- Hf2VN3 (space group P-3m1): MACE-MPA-0 (machine-learned potential) bulk elastic modulus 264 GPa
- MgSnCSe (space group R3m), ε_[11-20] = -0.8%, uniaxial: RPBE cell volume per atom 23.2 Å³/atom
- rock-salt YSb: DFT-LDA cell volume per atom 27.9 Å³/atom [expt.: volume = 29.28 Å³/atom (diffraction)]
- KTaS3 (space group R3c): PET-OMAD-S+D3(BJ) (machine-learned potential) (remark: doubtful) E_f -1.16 eV per atom
- Sb (space group Pm-3m), at 1 GPa: DFT-LDA density of states within about 0.2 eV of the Fermi energy 0.498 states/eV per atom, mean Fermi velocity ⟨v_F⟩ 15.72 10⁵ m/s
- LuYZrTa (space group Pmm2): revTPSS density of states within about 0.2 eV of the Fermi energy 1.047 states/eV per atom, mean Fermi velocity ⟨v_F⟩ 2.426 10⁵ m/s
- SrTl (space group Pm-3m): vdW-DF-cx density of states within about 0.2 eV of the Fermi energy 0.578 states/eV per atom, mean Fermi velocity ⟨v_F⟩ 7.713 10⁵ m/s, directionally averaged bare plasma frequency 5.514 eV, mean ρ_0 × λ over crystal directions 13.74 10⁻¹⁶ Ω m²
- MoSnSe4, isolated sheet: DFT (PBEsol) density of states within about 0.2 eV of the Fermi energy 0.586 states/eV per atom